When In₄NAs₂Sb (R3m, No. 160) is calculated with PBEsol, the heat of formation is 0.08 eV atom⁻¹.
We ran PET-OMAD-S (machine-learned potential) on Na₂BePbP₂ (P3m1, No. 156) ((0001) in-plane biaxial strain of -2%) and found that its E_strained − E_unstrained is 6.900 meV/atom and its avg. in-plane stress (+ = tension) is -2.700 GPa.
When MgPtNiIn (F4̄3m, No. 216) (-1% uniaxial strain parallel to [111]) is calculated with optB88-vdW, the average volume per atom is 16.2 Å^3/atom.
We ran PBEsol+D3(BJ) on InPS (C2/m, No. 12) and found that its theoretical E_g^dir is 0.980 eV.
When LN-type zinc metastannate ((112̄0) in-plane biaxial strain of -0.75%) is calculated with PBEsol, the hole effective mass (harmonic mean over directions) is 2.341 m₀, the E_strained − E_unstrained is 1.283 meV/atom and the avg. in-plane stress (+ = tension) is -2.189 GPa.
We ran PBEsol on AgCuS (silver copper sulfide) (Cmcm, No. 63) and found that its average volume per atom is 17.6 Å^3/atom. Measurements on AgCuS (Cmcm) find a volume of 18.00 Å³/atom (diffraction).
When Nb₅Ir (Cmmm, No. 65) (pressurized to 12 GPa) is calculated with r2SCAN, the average volume per atom is 16.3 Å^3/atom.
We ran HSE06 on La₂Ir₃NiP₄ (P4̄m2, No. 115) (under +3.6% shear between [110] and [001]) and found that its theoretical energy gap is 0.00 eV.
We ran PET-MAD-S 1.6 (machine-learned potential) on NbAuAl (P6₃/mmc, No. 194) and found that its lowest zone-center optical phonon frequency (negative if imaginary) is 63.03 cm⁻¹.
When C₄H₁₂Cl₂CoN₂₀ (P4nc, No. 104) (pressurized to 8 GPa) is calculated with HSE06, the net spin moment is 0.03 μB per atom.
We ran PBEsol on antiperovskite tetracobalt nitride ((001) plane strained biaxially by +2.25%, remaining dimensions unchanged) and found that its average DOS within approximately ±0.2 eV of the Fermi level is 1.358 states/eV per atom, its spin polarization near E_F is -81.00 %, its largest atomic spin magnetic moment is 1.938 μB, its E_strained − E_unstrained is 16.72 meV/atom and its avg. in-plane stress (+ = tension) is 12.02 GPa. Experiment gives Co4N (Pm-3m) an ordered moment of 1.43 μB (film, for Co, 300 K, XMCD).
When CS₂ (carbon disulfide) (P4₂/mnm, No. 136) (pressurized to 1.5 GPa) is calculated with MGGAC (remark: doubtful), the hole effective mass (harmonic mean over directions) is 0.845 m₀.
When Ti2CoPd3Ge3 (Amm2) is calculated with SevenNet-l3i5 (machine-learned potential) (remark: without LO-TO splitting), the top zone-centre optical mode is 259 cm⁻¹.
When TaPt₂Ni (I4/mmm, No. 139) is calculated with EAM (force field) (remark: doubtful: it relaxed to a cell whose proportions differ from the given one's by over 8%), the polycrystalline shear modulus in the Voigt-Reuss-Hill approximation is 49.92 GPa, the VRH-averaged elastic modulus E is 138.9 GPa, the elastic stiffness c11 is 256.8 GPa, the elastic stiffness c12 is 226.4 GPa, the elastic stiffness c13 is 187.3 GPa and the elastic stiffness c33 is 227.4 GPa.
We ran HSE06 on BaTaO₃ (P6₃/mmc, No. 194) and found that its theoretical energy gap is 0.00 eV.
We ran MACE-MPA-0+D3(BJ) (machine-learned potential) on HgAlGaSe₂Te₂ (C2, No. 5) (remark: without LO-TO splitting) and found that its top zone-centre optical mode is 328 cm⁻¹.
When Ti₂Co₂SiGe (Pmc2₁, No. 26) (Pmc21-ordered, unlike-pair fraction 67%) is calculated with HSE12s (remark: doubtful: it includes the strain energy of another functional's geometry), the E_rel (reference: Pmc21 ordering, 25% unlike pairs) is -2.119 meV/atom.
When La (lanthanum) (P6₃/m, No. 176) is calculated with LDA, the average DOS within approximately ±0.4 eV of the Fermi level is 1.692 states/eV per atom.
We ran HSE12 on CdSbS2Cl (C2/m) (remark: without LO-TO splitting) and found that its top zone-centre optical mode is 348 cm⁻¹.
We ran TPSSh on Pb4SSe2Te (P2/m) and found that its theoretical E_g^dir is 0.629 eV.
We ran optPBE-vdW on Si (silicon) (P4₃2₁2, No. 96) and found that its average volume per atom is 18.7 Å^3/atom. In the lab, Si (Fd-3m) shows a volume of 20.02 Å³/atom (298 K, diffraction).
When Sr₂MgNbO₆ (C2/m, No. 12) is calculated with MACE-MPA-0 (machine-learned potential), the average volume per atom is 13.3 Å^3/atom.
We ran PBEsol on Fe₃N₂ (I4/mmm, No. 139) and found that its density is 7.402 g/cm^3, its mean NN distance is 1.895 Å, its length of lattice vector a is 2.763 Å, its c-axis lattice parameter is 11.49 Å and its mean first-shell distance at the Fe site is 1.952 Å.
When Si₂SO₃ (Cc, No. 9) (P1-ordered, unlike-pair fraction 54%) is calculated with vdW-DF3-opt1 (remark: doubtful: it includes the strain energy of another functional's geometry), the E_rel (reference: C2 ordering, 54% unlike pairs) is -10.20 meV/atom.